Q: What does r2SCAN+rVV10 give for orthorhombic TlI?
A: The unit-cell parameter a is 4.604 Å, the lattice parameter b is 12.88 Å, the unit-cell edge length c is 5.196 Å, the ρ_calc is 7.142 g cm⁻³, the avg. NN distance r_NN is 3.326 Å and the closest interatomic contact involving thallium is 3.326 Å.
Experiment gives it a = 4.582, b = 12.92, c = 5.251 Å (diffraction, on the paper's own axes) and a density of 7.1 g/cm³ (yellow rhombic).

Q: What does PBE give for FeAuOTe [Cmme, no. 67] (-0.75% biaxial strain parallel to (001))?
A: The unit-cell parameter a is 5.540 Å, the lattice parameter b is 5.627 Å, the unit-cell edge length c is 9.810 Å, the ρ_calc is 8.610 g cm⁻³, the avg. NN distance r_NN is 2.420 Å and the shortest center-to-vertex distance in the Te coordination polyhedron is 2.884 Å.

Task: estimate the PBE+D3(BJ) result for NiTa₂S₅ [Cmcm, no. 63].
Answer: unit-cell parameter a 3.365 Å, lattice parameter b 11.99 Å, unit-cell edge length c 15.01 Å, ρ_calc 6.370 g cm⁻³, avg. NN distance r_NN 2.338 Å and shortest center-to-vertex distance in the S coordination polyhedron 2.209 Å
In the lab, it shows a = 3.415, b = 12.146, c = 15.097 Å (orthorhombic, earlier experimental structure determination, on the paper's own axes).

Task: estimate the PBEsol result for InGaAl2P4 [R3m].
Answer: unit-cell parameter a 3.932 Å, unit-cell edge length c 38.61 Å, ρ_calc 3.493 g cm⁻³, avg. NN distance r_NN 2.379 Å, shortest center-to-vertex distance in the Al coordination polyhedron 2.352 Å and largest Al–ligand distance in the first coordination shell 2.390 Å

Q: What does PBEsol give for Ba2TaSnO6 [P4/mmm]?
A: The unit-cell parameter a is 4.148 Å, the unit-cell edge length c is 8.430 Å, the ρ_calc is 7.673 g cm⁻³, the avg. NN distance r_NN is 2.209 Å, the shortest center-to-vertex distance in the Ta coordination polyhedron is 1.955 Å and the largest Ta–ligand distance in the first coordination shell is 2.074 Å.

Task: estimate the PBE result for Ni₂PtMn [Pmm2, no. 25].
Answer: unit-cell parameter a 3.681 Å, lattice parameter b 3.739 Å, unit-cell edge length c 7.385 Å, ρ_calc 12.01 g cm⁻³, avg. NN distance r_NN 2.556 Å and shortest center-to-vertex distance in the Pt coordination polyhedron 2.596 Å

Task: estimate the PBEsol result for In₂NiS₄ [Fd3̄m, no. 227] (under uniaxial strain of -0.75% in the [111] direction).
Answer: unit-cell parameter a 10.36 Å, ρ_calc 4.978 g cm⁻³, avg. NN distance r_NN 2.322 Å, shortest center-to-vertex distance in the S coordination polyhedron 2.203 Å, largest S–ligand distance in the first coordination shell 2.208 Å and strain averaged over the two transverse directions 0.233 %
As measured, unstrained In2NiS4 (spinel, Fd-3m) has a = 10.464 Å and a density of 4.794 g/cm³ (X-ray density).

Q: What does PBE give for ordered ScVGe₀.₅Si₀.₅ [P4mm, no. 99]?
A: The unit-cell parameter a is 3.757 Å, the unit-cell edge length c is 7.199 Å, the ρ_calc is 4.781 g cm⁻³, the avg. NN distance r_NN is 2.632 Å, the shortest center-to-vertex distance in the Ge coordination polyhedron is 2.614 Å and the largest Ge–ligand distance in the first coordination shell is 2.915 Å.

Q: What does PBEsol give for NaCl-type ScS?
A: The unit-cell parameter a is 5.153 Å, the ρ_calc is 3.740 g cm⁻³, the avg. NN distance r_NN is 2.576 Å, the shortest center-to-vertex distance in the S coordination polyhedron is 2.576 Å and the largest S–ligand distance in the first coordination shell is 2.576 Å.
When it is measured, a = 5.199 Å (NaCl type, 298 K) and the density is 3.66 g/cm³ (NaCl type, 298 K).

Q: What does LDA give for HfTi3Se8 [P-4m2] (at 1 GPa)?
A: The unit-cell parameter a is 4.391 Å, the unit-cell edge length c is 12.71 Å, the ρ_calc is 6.461 g cm⁻³ and the avg. NN distance r_NN is 2.546 Å.

Q: What does PBE give for CoPd [P3̄m1, no. 164] (-1% biaxial strain parallel to (0001)) (remark: not the ground state)?
A: The unit-cell parameter a is 2.662 Å, the unit-cell edge length c is 8.585 Å, the ρ_calc is 10.43 g cm⁻³, the avg. NN distance r_NN is 2.530 Å, the shortest center-to-vertex distance in the Pd coordination polyhedron is 2.634 Å and the largest Pd–ligand distance in the first coordination shell is 2.874 Å.

Task: estimate the PBEsol result for ordered In₀.₂₅Al₀.₂₅Ga₀.₅As₀.₅Sb₀.₅ [Pm, no. 6].
Answer: unit-cell parameter a 6.948 Å, lattice parameter b 4.238 Å, unit-cell edge length c 7.333 Å, ρ_calc 5.188 g cm⁻³, avg. NN distance r_NN 2.530 Å and angle between the a and c axes of the conventional cell 90.03 deg

Task: estimate the PBE+D3(BJ) result for WSeS [P6̄m2, no. 187].
Answer: unit-cell parameter a 3.215 Å, unit-cell edge length c 24.94 Å, ρ_calc 8.771 g cm⁻³, avg. NN distance r_NN 2.462 Å, shortest center-to-vertex distance in the S coordination polyhedron 2.413 Å and largest S–ligand distance in the first coordination shell 2.420 Å

Q: What does r2SCAN give for AlGaMg₃O₆ [R3m, no. 160] (under uniaxial strain of +0.5% in the [0001] direction)?
A: The unit-cell parameter a is 3.174 Å, the unit-cell edge length c is 40.91 Å, the ρ_calc is 3.707 g cm⁻³, the avg. NN distance r_NN is 1.937 Å, the shortest center-to-vertex distance in the Al coordination polyhedron is 2.045 Å and the largest Al–ligand distance in the first coordination shell is 2.047 Å.

Q: What does PBEsol give for HfCd₂GeO₆ [R3, no. 146] (at 4 gigapascals)?
A: The unit-cell parameter a is 5.374 Å, the ρ_calc is 8.467 g cm⁻³, the avg. NN distance r_NN is 1.969 Å and the mean bond length between the Cd site and its 3 nearest neighbours is 2.175 Å.

Task: estimate the PBEsol result for NiPtFe₂ [Cmmm, no. 65] (-3% biaxial strain parallel to (010)).
Answer: unit-cell parameter a 4.983 Å, lattice parameter b 7.544 Å, unit-cell edge length c 2.534 Å, ρ_calc 12.74 g cm⁻³, avg. NN distance r_NN 2.491 Å and shortest center-to-vertex distance in the Fe coordination polyhedron 2.491 Å

Q: What does PBE give for In₂GaBP₄ [Cm, no. 8] (at 4 gigapascals)?
A: The unit-cell parameter a is 14.31 Å, the lattice parameter b is 3.789 Å, the unit-cell edge length c is 6.572 Å, the ρ_calc is 4.520 g cm⁻³, the avg. NN distance r_NN is 2.208 Å and the average distance from the P site to its first coordination shell is 2.301 Å.

Task: estimate the r2SCAN result for orthorhombic perovskite MgNaF₃ (+0.75% biaxial strain parallel to (001)).
Answer: unit-cell parameter a 5.520 Å, lattice parameter b 7.678 Å, unit-cell edge length c 5.292 Å, ρ_calc 3.089 g cm⁻³, avg. NN distance r_NN 2.043 Å and shortest center-to-vertex distance in the Mg coordination polyhedron 1.982 Å
Measurements on MgNaF3 (Pnma) find a = 5.487, b = 7.666, c = 5.361 Å (diffraction, on the paper's own axes). Measurements on unstrained MgNaF3 (orthorhombic perovskite (neighborite), Pnma) find a density of 3.06 g/cm³.

Task: estimate the PBE+D3(BJ) result for 3R-MoSSe [R3m, no. 160].
Answer: unit-cell parameter a 3.217 Å, unit-cell edge length c 18.48 Å, ρ_calc 6.227 g cm⁻³ and avg. NN distance r_NN 2.444 Å

Q: What does PBEsol give for NaScF4 [Cmmm] (at 1 GPa)?
A: The unit-cell parameter a is 6.964 Å, the lattice parameter b is 7.167 Å, the unit-cell edge length c is 3.259 Å, the ρ_calc is 2.939 g cm⁻³, the avg. NN distance r_NN is 2.040 Å and the mean bond length between the Na site and its 6 nearest neighbours is 2.257 Å.

Task: estimate the r2SCAN result for ZrWN2 [P-6] (-3% biaxial strain in the (0001) plane).
Answer: unit-cell parameter a 5.115 Å, unit-cell edge length c 5.967 Å, ρ_calc 11.17 g cm⁻³, avg. NN distance r_NN 2.072 Å, shortest center-to-vertex distance in the Zr coordination polyhedron 2.091 Å and largest Zr–ligand distance in the first coordination shell 2.220 Å

Task: estimate the PBEsol result for ordered Ba₀.₅Sr₀.₅Zr₀.₅Ti₀.₅O₃ [F4̄3m, no. 216].
Answer: unit-cell parameter a 8.098 Å, ρ_calc 5.754 g cm⁻³ and avg. NN distance r_NN 2.157 Å

Task: estimate the PBE result for YAl3N4 [Cmmm] (-1.5% biaxial strain in the (001) plane).
Answer: unit-cell parameter a 6.048 Å, lattice parameter b 8.443 Å, unit-cell edge length c 3.104 Å, ρ_calc 4.732 g cm⁻³, avg. NN distance r_NN 2.067 Å and shortest center-to-vertex distance in the Al coordination polyhedron 1.975 Å

Q: What does PBE give for MnP-type FeP (-1% biaxial strain parallel to (001))?
A: The unit-cell parameter a is 5.107 Å, the lattice parameter b is 3.018 Å, the unit-cell edge length c is 5.809 Å, the ρ_calc is 6.440 g cm⁻³, the avg. NN distance r_NN is 2.221 Å and the shortest center-to-vertex distance in the P coordination polyhedron is 2.221 Å.
In the lab, FeP (orthorhombic MnP-type, Pnma) shows a = 5.197, b = 3.099, c = 5.794 Å (300 K, Pnma setting, diffraction, on the paper's own axes). In the lab, unstrained FeP (MnP type, Pnma) shows a density of 6.07 g/cm³ (298 K).